Calculated properties

Compound & Symmetry & Case & Functional & Result & experiment \\
\hline
monoclinic ordered Ga$_{0.2}$Al$_{0.6}$In$_{0.2}$Sb & Cm & - & PBE+D4 & hole effective mass m$_h$* harmonically averaged over directions 0.123 m0; mixing energy relative to GaAl$_4$Sb$_5$ and GaIn$_4$Sb$_5$ in the Imm2 structure 3.606 meV/atom & - \\
monoclinic ordered Ga$_{0.5}$Sc$_{1.5}$BN$_3$ & Cm & - & vdW-DF-cx & hole effective mass m$_h$* harmonically averaged over directions 1.027 m0 & - \\
trigonal CHfMoN & P3m1 & O$_{\mathrm{N}}$ center, 1 out of 9 & r2SCAN & near-Fermi-level density of states (DOS, window half-width ≈ 0.4 eV) 0.356 states/eV per atom & - \\
In & Fm-3m & - & PBEsol & near-Fermi-level density of states (DOS, window half-width ≈ 0.4 eV) 0.444 states/eV per atom & - \\
S phase (Al$_2$CuMg) & - & V$_{\mathrm{Mg}}^{0}$ center, supercell size: 32 atoms, reference: pure elements & PBEsol & defect formation energy 1.53 eV & - \\
Fe3Ni2 & C2/m & - & PBE & net spin moment 1.82 Bohr magnetons per atom & Fe0.6Ni0.4 (alloy, Fm-3m): saturation moment per atom 1.673 μB (5 K, SQUID magnetometry) \\
tetragonal Ti-Re-Fe-Co compound TiReFeCo & P4mm & Hf$_{\mathrm{Ti}}$ center, 25% Hf substitution & LDA & cell parameter a 3.004 Å; lattice parameter c 5.539 Å; average of the 14 shortest interatomic distances from the doping site 2.795 Å; per-atom volume change ΔV/V$_0$ 2.071 % & - \\
ScLuO3 & C2/m & (001) surface, 5.9 Å film & LAK & ionization potential 6.38 eV & - \\
orthorhombic HfTa$_2$C$_3$ (hafnium tantalum carbide) & Immm & V$_{\mathrm{Hf}}^{0}$ center, supercell size: 30 atoms, reference: pure elements & PET-MAD-S 1.6 (machine-learned potential) & defect formation energy 5.59 eV & - \\
CdTeMoO$_6$ & P$\bar{4}$2$_1$m & nanosheet, thickness of 2 layers & r²SCAN+D3(BJ) & electron effective mass 1.10 m0 & - \\
monoclinic Al$_4$GeO$_8$ & C2/m & (001) facet, thickness t = 7.6 Å & r2SCAN & ionization potential 6.92 eV & - \\
orthorhombic ordered PbS$_{0.25}$Se$_{0.5}$Te$_{0.25}$ & Pmm2 & Te$_{\mathrm{S}}^{0}$ center, calculated in a cell of 32 atoms & PBEsol & mean outward NN displacement Δr around the defect 0.136 Å; greatest distance moved by any host atom 0.233 Å & - \\